Calculations on triclinic W3SeF16 in P-1 with r²SCAN+rVV10 yield a calculated band gap Eg of 1.72 eV.
With r²SCAN+rVV10, we obtain for the (041) surface of YSi3 in Cmcm a surface energy per unit area of 1.17 J/m².
Calculations on trigonal Sr9Bi2Te6 in P-3m1 with r²SCAN+rVV10 yield a calculated band gap Eg of 1.24 eV.
With r²SCAN+rVV10, we obtain for CdBeSe2 in I-42d an effective electron mass mn* in the direction of lowest mass of 0.19 m₀, a largest principal value of the conduction-band effective mass tensor of 0.22 m₀, an energy separation to the next conduction band at the CBM of 0.67 eV, a smallest splitting between the lowest and next conduction bands near the conduction band minimum of 0.61 eV, an absolute CBM offset between spin channels of 0.00 eV and an effective hole mass mh* along the direction of smallest mass of 0.60 m₀.
Calculations on triclinic LiHf6Zr10O29N in P1 with r²SCAN yield a bulk modulus B of 189 GPa.
Calculations on tetragonal Os2ZnGa2 in I4/mmm with r²SCAN yield a ρ of 13.96 g/cm3, an energy above the convex hull of competing phases of 267 meV per atom, an E_coh of 4.59 eV atom⁻¹ and a density of states at the Fermi energy of 0.74 per eV per atom.
Calculations on Ga3AlN4 in Pm with HSE yield a calculated minimum direct band gap of 3.72 eV. In experiments on Ga3AlN4 (alloy, P63mc), the band gap is 3.95 eV (film, 106 nm, 300 K, spectroscopic ellipsometry).
With r²SCAN, we obtain for a (110)-oriented surface of cubic YNi7O12 in Im-3 a surface energy per unit area of 1.78 J/m².
Calculations on tetragonal BaNd2Sc2O7 in P42/mnm with r²SCAN yield a bulk modulus B of 147 GPa.
Calculations on orthorhombic BaLaAlO4 in P212121 with r²SCAN yield an E_form of -3.41 eV atom⁻¹.
With r²SCAN, we obtain for α-strontium phosphate a ρ of 4.52 g/cm3, an energy above the convex hull of competing phases of -48 meV per atom and an E_coh of 5.85 eV atom⁻¹. Experimentally, it has a density of 4.53 g/cm³ (trigonal).
With r²SCAN+rVV10, we obtain for rhombohedral Mg3Cd(O2)F6 in R-3 an E_form of -2.96 eV atom⁻¹.
Calculations on B2 CoBe (no spin) with r²SCAN yield a ρ of 6.65 g/cm3, an E_coh of 4.43 eV atom⁻¹ and a density of states at the Fermi energy of 1.128 per eV per atom. In experiments on CoBe (Pm-3m), the density is 6.307 g/cm³ (X-ray density).
With HSE, we obtain for orthorhombic RbDy2CuS4 in Cmcm (remark: 4f levels left out) a calculated minimum direct band gap of 2.07 eV and a calculated E_gap with SO coupling of 1.89 eV.
With HSE, we obtain for hexagonal Y3CuSiSe7 in P63 a volume of 23.0 Å³ per atom.
With r²SCAN, we obtain for orthorhombic Ni2RhP2 in Cmcm a magnetic moment of 0.00 μB/atom.